Simulation summary

PET-OMAD-S (machine-learned potential) gives RbK3F4 (space group Pm-3m) a volume of 19.7 Å3/atom.
EAM (force field) predicts that TiAl (space group P-6m2, hexagonal) (1 + 1 superlattice) has a volume of 17.6 Å3/atom.
PBE+D3(BJ) predicts that 2H-SnS2 (space group P-3m1, trigonal) (+1.6% biaxial strain in the (0001) plane) has a volume of 22.9 Å3/atom.
optB88-vdW predicts that BN (space group P-6m2) (-1.5% biaxial strain in the (0001) plane) has a volume of 8.6 Å3/atom. In experiments on unstrained BN (F-43m), the volume is 5.91 Å³/atom (diffraction).
SevenNet-0 (machine-learned potential) gives Rb2SiF6 (space group Fm-3m, cubic) a volume of 17.7 Å3/atom.
DFT-PBEsol gives AlB2-type ScB2 a volume of 9.8 Å3/atom. In experiments on it, the volume is 10.08 Å³/atom (diffraction).
DFT-PBEsol gives zinc-blende BSb a volume of 17.9 Å3/atom.
GFN1-xTB (tight binding) gives white tin (Sn) (at 2 GPa) a volume of 21.9 Å3/atom. Experiment gives Sn (I41/amd) at ambient pressure a volume of 27.05 Å³/atom (diffraction).
PET-OMat-S (machine-learned potential) gives TaNbMoP3 (space group P3m1, trigonal) a volume of 15.5 Å3/atom.
MACE-MPA-0 (machine-learned potential) predicts that Pd2Si (space group Fm-3m, cubic) has a volume of 15.7 Å3/atom. Experiment gives Pd2Si (P-62m) a volume of 13.94 Å³/atom (diffraction).
PBEsol+D3(BJ) predicts that K2S (space group Fm-3m, cubic) has a volume of 31.0 Å3/atom. Experimentally, it has a volume of 33.65 Å³/atom (diffraction).
DFT (LDA) gives BAlSb2 (space group R3m) a volume of 22.8 Å3/atom.
rigid-ion Morse (force field) predicts that Li2CaSiO4 (space group I-42m, tetragonal) has a volume of 10.5 Å3/atom. Measurements on Li2CaSiO4 (I-42m) find a volume of 10.33 Å³/atom (diffraction).
rev-vdW-DF2 predicts that GaAlN2 (space group R3m, rhombohedral) has a volume of 11.1 Å3/atom.
DFT (LDA) gives cubic CdTe a volume of 32.6 Å3/atom. In experiments on it, the volume is 34.01 Å³/atom (diffraction).
DFT-PBEsol predicts that TiAgAl2 (space group P4/mmm) has a volume of 15.7 Å3/atom.
PET-MAD-S 1.6 (machine-learned potential) gives AlB2-type YB2 (space group P6/mmm) a volume of 12.2 Å3/atom. In experiments on YB2 (P6/mmm), the volume is 12.12 Å³/atom (diffraction).
DFT-PBE gives C15 TaV2 a volume of 15.1 Å3/atom. In experiments on TaV2 (Fd-3m), the volume is 15.29 Å³/atom (diffraction).
PW91 predicts that NaCl-type MgSe has a volume of 20.8 Å3/atom.
DFT-PBE predicts that zinc-blende ZnSe (space group F-43m, cubic) (+2% biaxial strain in the (001) plane) has a volume of 24.0 Å3/atom. In experiments on unstrained ZnSe (F-43m), the volume is 22.76 Å³/atom (diffraction).
r2SCAN+rVV10 predicts that B2NP (space group Amm2, orthorhombic) (-1.5% uniaxial strain along [100]) has a volume of 10.4 Å3/atom.
DFT-PBEsol gives Os (space group P63/mmc) (-1.6% biaxial strain in the (0001) plane) a volume of 13.5 Å3/atom. When unstrained Os (P63/mmc) is measured, the volume is 13.99 Å³/atom (diffraction).
DFT-PBEsol predicts that Na4I3Br (space group Pm-3m) has a volume of 31.4 Å3/atom.
PET-OMAD-S (machine-learned potential) predicts that HfPdSi (space group F-43m, cubic) has a volume of 18.0 Å3/atom. As measured, HfPdSi (Pnma) has a volume of 16.05 Å³/atom (diffraction).
DFT-r2SCAN gives rock-salt KF a volume of 18.7 Å3/atom. In the lab, it shows a volume of 19.11 Å³/atom (diffraction).
DFT (LDA) gives cubic diamond (C) (at 15 GPa) a volume of 5.4 Å3/atom. In experiments on C (Fd-3m) at ambient pressure, the volume is 5.67 Å³/atom (323 K, diffraction).
DFT-PBEsol gives rock-salt ZrC (space group Fm-3m, cubic) a volume of 12.7 Å3/atom. In the lab, ZrC (Fm-3m) shows a volume of 12.98 Å³/atom (298 K, diffraction).
optB88-vdW gives Cs2SnBr4Cl2 (space group I4/mmm, tetragonal) a volume of 34.3 Å3/atom.
MS2 predicts that BaAlGeH (space group P3m1, trigonal) (at 8 GPa) has a volume of 18.7 Å3/atom. As measured, BaAlGeH (P3m1) at ambient pressure has a volume of 21.32 Å³/atom (300 K, diffraction).
DFT-PBE predicts that GaBPSb (space group P3m1, trigonal) (-1.5% uniaxial strain along [0001]) has a volume of 19.5 Å3/atom.
vdW-DF-C09 predicts that CaCdC2O6 (space group R-3, rhombohedral) has a volume of 11.7 Å3/atom.
PBE+D3 gives rock-salt LaP (+0.75% uniaxial strain along [001]) a volume of 27.2 Å3/atom. Experiment gives unstrained LaP (Fm-3m) a volume of 27.18 Å³/atom (diffraction).